DFT results

crystal & space group & system & method & remark & result & observed \\
\hline
SnSi3O8 & Cmmm & on the lattice of GeSi3O8 & PBEsol0 & - & computed direct gap Eg,dir 7.409 eV & - \\
ZrSi2O6 & C2/m & - & OFR2 & doubtful & harmonic mean of the directional hole effective masses 1.433 mₑ & - \\
Ti4W & I4/m & - & GAM & - & density of states within about 0.2 eV of the Fermi energy 1.828 states/eV per atom & - \\
Sr2HfS4 & Pbam & - & GW (G₀W₀@HSE06) & - & computed band gap 2.93 eV & - \\
Ta2Nb2AsN3 & Pmm2 & - & MACE-MPA-0 (machine-learned potential) & doubtful: it relaxed to a cell whose proportions differ from the given one's by over 8% & mean atomic volume 12.7 Å^3/atom & - \\
Li2MgGeTe4 & I-4 & -1% biaxial strain in the (001) plane & CHGNet 0.3.0 (machine-learned potential) & - & energy relative to the unstrained structure 0.223 meV per atom; half-trace of the in-plane stress tensor (compression negative) -0.108 GPa & - \\
selenious anhydride & Pmc21 & +1% uniaxial strain along [010] & DD-r2SCANH & - & computed band gap 6.39 eV & - \\
barium metavanadate & C2/m & - & HSE06 & - & computed direct gap Eg,dir 4.623 eV & - \\
GaZn2La3 & P4/mmm & -0.75% biaxial strain in the (100) plane & BLYP & - & mean atomic volume 28.2 Å^3/atom & - \\
K2ScBO4 & I-4 & - & HSE06+BSE & - & binding energy of the lowest Q = 0 exciton 0.776 eV; refractive index at λ = 589 nm from the Bethe–Salpeter equation 1.817 & - \\
tetragonal strontium hafnium oxide & - & -1.5% biaxial strain in the (110) plane & HSE06 & - & computed direct gap Eg,dir 5.749 eV & SrHfO3 (Pnma): band gap = 6.1 eV (film, spectroscopic ellipsometry) \\
Lu2AsBi & R-3m & -1.2% biaxial strain in the (0001) plane & PBEsol & - & frequency of the lowest Γ-point optical mode (negative values denote imaginary frequencies) 88.57 cm⁻¹ & - \\
Pb3Sn3Si2 & P3m1 & +1% biaxial strain in the (0001) plane & LDA & - & density of states within about 0.2 eV of the Fermi energy 0.170 states/eV per atom; energy relative to the unstrained structure 1.948 meV per atom; half-trace of the in-plane stress tensor (compression negative) 0.976 GPa & - \\
V3HfN4 & Pmm2 & - & MS0 & - & density of states within about 0.2 eV of the Fermi energy 0.473 states/eV per atom & - \\
MgZn4S4Se & R3m & - & PBEsol & without LO-TO splitting & ω_max(Γ) 386 cm⁻¹ & - \\
Bi2BaO4 & C2/m & at 1.5 GPa & HSE06+D3(BJ) & without LO-TO splitting & ω_max(Γ) 687 cm⁻¹ & - \\